Au3Sn (Pm-3m, no. 221) was studied in LDA, where its softest optical mode frequency at q = 0 (negative if unstable) equals 65.07 cm-1.
Ni (Fm-3m, no. 225) was studied in PBE, where its mean atomic volume equals 11 Å³ per atom. Experimentally, it has a volume of 10.94 Å³/atom (diffraction).
Pb6S5Se (P-3m1, no. 164) (under biaxial strain of -1.2% in the (0001) plane) was studied in PBE, where its calculated lowest direct band-gap energy E_dir equals 0.427 eV.
CsCl-type IrGa was studied in r2SCAN, where its ΔH_f equals -0.4 eV per atom. Experiment gives it a formation enthalpy of -86.6 kJ/mol (298 K, direct synthesis calorimetry).
monoclinic HfO2 (P2_1/c, no. 14) (under biaxial strain of +1.5% in the (001) plane) was studied in PBEsol, where its calculated lowest direct band-gap energy E_dir equals 4.002 eV. Measurements on unstrained HfO2 (monoclinic, P21/c) find a smallest direct gap of 5.61 eV (powder, 300 K, diffuse reflectance).
Within LDA, LiMg2Sn (Cm) (+4.5% shear strain between [100] and [010]) is found to have a mean NN distance of 2.919 Å, a shortest center-to-vertex distance in the Mg coordination polyhedron of 2.972 Å and a longest Mg–neighbour distance in the first coordination sphere of 3.330 Å.
Within PBEsol, Pb5In3 (P3m1) is found to have a DOS within ~0.2 eV of E_F of 0.557 states/eV per atom.
Cd3ZnO4 (Pm-3m, no. 221) was studied in PBE, where its calculated density equals 7.479 g/cm^3, its mean NN distance equals 2.348 Å, its a equals 4.697 Å and its average distance from the Cd site to its 6 nearest neighbors equals 2.348 Å.
Within GW (G0W0 from PBE), Ba2TiSnO6 (P4mm, no. 99) (cell parameters taken from Pb2TiSnO6) is found to have a calculated lowest direct band-gap energy E_dir of 3.322 eV.
Ba2In2O5 (Ima2) was studied in RPBE (remark: doubtful: it includes the strain energy of another functional's geometry), where its ΔH_f equals -1.9 eV per atom.
TaGe (P6_3/mmc, no. 194) was studied in PBE, where its mean atomic volume equals 22 Å³ per atom.
Within PET-MAD-S 1.6 (machine-learned potential), delta-WN (P-6m2, no. 187) is found to have a mean atomic volume of 10 Å³ per atom. In experiments on it, the volume is 10.23 Å³/atom (diffraction).
WMo3N4 (P6_3mc, no. 186) (external pressure of 5 GPa) was studied in r2SCAN, where its DOS within ~0.4 eV of E_F equals 0.366 states/eV per atom.
Within PBEsol, D022 NbAl3 is found to have a softest optical mode frequency at q = 0 (negative if unstable) of 174.2 cm-1.
Cs2Sn2Br3I3 (Pmmm, no. 47) was studied in LDA, where its ΔH_f equals -1.3 eV per atom.
Within PET-OMat-S (machine-learned potential), Fe5Co3Ni2 (P4/mmm, no. 123) is found to have a ΔH_f of 0.0 eV per atom.